Compound  Space group  Functional  Remark  Magnetic moment [μB per atom]  experiment
perovskite F3KZn  Pm-3m  DFT-r2SCAN  -  0.00  -
AsOSmZn  P4/nmm  DFT-r2SCAN  4f moments left out  0.00  -
SSc2  Pnma  DFT-r2SCAN  the magnetic order is undecided  0.14  -
GeInPd4  Pmc21  DFT-r2SCAN  -  0.00  -
LiCrP2O7  C2  r2SCAN+U  -  0.00  -
Cu2MgSe4Si  I-42m  DFT-HSE06  -  0.00  -
DyZr3Ir2  Pmc21  DFT-r2SCAN  4f moments left out  0.00  -
B2O5Sr2  P21/c  r2SCANh  -  0.00  -
MnFe4SiB2  I4/mcm  DFT-r2SCAN  -  1.38  MnFe4SiB2 (alloy, tetragonal Cr5B3 type, I4/mcm): saturation moment per atom 1.065 μB (5 K, SQUID magnetometry)
NaRh2Sc  Fm-3m  DFT-r2SCAN  -  0.00  -
GaKTe  Imma  DFT-r2SCAN  -  0.00  -
ScInS3  Cmc21  HSE06+D3  -  0.00  -
Ge3La2LiNi4  P-4m2  DFT-r2SCAN  -  0.00  -
S3SbSc  P21/m  r2SCAN+rVV10  -  0.00  -
Bi4SnTe7  P-3m1  optB86b-vdW  -  0.00  -
ZrMo2O8  Pmn21  DFT-r2SCAN  -  0.00  -